DFT (r2SCAN) run on full-Heusler GaMnCo2, +1.6% uniaxial deformation along [110], cell otherwise fixed (remark: without LO-TO splitting) finished: top optical phonon = 277 cm⁻¹ [measured: GaMnCo2 (Fm-3m): highest zone-centre phonon = 260 cm⁻¹ (film, room-temperature infrared reflectance and transmittance)]
hybrid DFT (HSE06) run on chromium monogermanide (CrGe) (space group P213), +1.5% biaxial strain parallel to (001) (remark: doubtful; without LO-TO splitting) finished: top optical phonon = 229 cm⁻¹
DFT (r2SCAN) run on CsLiMgO2 (cesium lithium magnesium oxide) (space group C2/m) (remark: doubtful) finished: mean electron mass = 0.44 electron masses
DFT (PBEsol) run on HfNbMo2N4 (space group P2/m) finished: lowest optical phonon at the zone centre (negative if imaginary) = 111.5 cm⁻¹, electron-phonon coupling constant λ = 0.701, electrons' mean free path at 300 K = 3.835 nm